Simulation summary

PbZnSSe (R3m); DFT-PBE; average electron effective mass: 0.50 mₑ
KHF2 (I4/mcm), +1.5% uniaxial strain along [100]; DFT-r2SCAN; average electron effective mass: 0.57 mₑ
ordered Mg0.375Cd0.625Te (Pm); DFT-PBE; average electron effective mass: 0.10 mₑ
CsHgAs3O6 (R3), -1% biaxial strain in the (0001) plane; DFT-PBEsol; average electron effective mass: 0.94 mₑ
Sc2SeTe2, sheet; GLLB-SC; average electron effective mass: 0.49 mₑ
cubic perovskite PbTiO3; DFT-PBEsol (remark: doubtful); average electron effective mass: 0.65 mₑ
TaVO5 (P2/m), at 5 GPa; BLYP (remark: doubtful); average electron effective mass: 0.78 mₑ
zinc blende AlP (F-43m), +1.6% biaxial strain in the (111) plane; DFT-PBEsol; average electron effective mass: 0.33 mₑ
ordered Si0.25Ge0.75O2 (Immm); GLLB-SC; average electron effective mass: 0.31 mₑ
CaNb2O6 (P42/mnm), -3.6% biaxial strain in the (001) plane; PW91; average electron effective mass: 1.28 mₑ
TiSi4C5 (R3m), +1% biaxial strain in the (0001) plane; GFN1-xTB (tight binding); average electron effective mass: 1.67 mₑ
Y4PO4Cl (P2/m); DFT-PBE; average electron effective mass: 0.73 mₑ
Sr2ZrSnO6 (P4/m), +2% biaxial strain in the (001) plane, other dimensions held; DFT-PBE; average electron effective mass: 0.41 mₑ
GeSi2N4 (Pm), +1.2% biaxial strain in the (100) plane; GFN1-xTB (tight binding); average electron effective mass: 0.89 mₑ
SrMgSe2 (P4/mmm); AM05; average electron effective mass: 0.12 mₑ
InI, atomically thin sheet, -0.5% uniaxial strain in its plane, at right angles to a shortest lattice vector; DFT (LDA); average electron effective mass: 0.20 mₑ
BaPbTi2O6 (Amm2), at 9 GPa; GLLB-SC; average electron effective mass: 0.81 mₑ
Ge2N2O (Cmc21), +2.4% uniaxial strain along [001], other dimensions held; PBE+D3; average electron effective mass: 0.31 mₑ
β-LiGaO2, +1% biaxial strain in the (010) plane, other dimensions held; mBJ; average electron effective mass: 0.51 mₑ
MoTe2, atomically thin sheet; PBE+SOC; average electron effective mass: 0.53 mₑ
Pb2ZnO3 (C2/m); WC; average electron effective mass: 0.71 mₑ
SnGe2N4 (Imma), +1% biaxial strain in the (001) plane; r2SCAN+rVV10; average electron effective mass: 0.17 mₑ
ordered Ge1.5Si1.5N4 (R3); mBJ; average electron effective mass: 0.34 mₑ
Ga2AlP3 (P63mc); DFT-PBEsol; average electron effective mass: 0.33 mₑ
BC8 C, +1.2% biaxial strain in the (110) plane; rSCAN; average electron effective mass: 0.41 mₑ [experiment: unstrained C (diamond, Fd-3m): electron mass = 0.386 m_e (single crystal, conductivity, time-resolved cyclotron resonance)]
InGaAlP3 (P3m1), +2% biaxial strain in the (0001) plane; WC; average electron effective mass: 0.11 mₑ
SnScSbTe4, atomically thin sheet; DFT-r2SCAN; average electron effective mass: 0.16 mₑ
cubic SrTiO3, at 20 GPa; rev-vdW-DF2; average electron effective mass: 0.51 mₑ [experiment: SrTiO3 (Pm-3m): electron mass = 1.5 mₑ (a cyclotron mass, at a low temperature, by quantum oscillations, on electron-doped single crystals)]
ordered Ge0.5Si0.5S2 (I-4); LAK; average electron effective mass: 1.06 mₑ
In2GaP3 (Cm), -0.5% biaxial strain in the (001) plane; GLLB-SC; average electron effective mass: 0.12 mₑ
SnZnO2 (Pm); PBE+D3(BJ) (remark: doubtful: the gap is so narrow that the bands may be inverted); average electron effective mass: 0.34 mₑ
SrAl2HfO6 (R32), at 16 GPa; DFT-PBEsol; average electron effective mass: 0.79 mₑ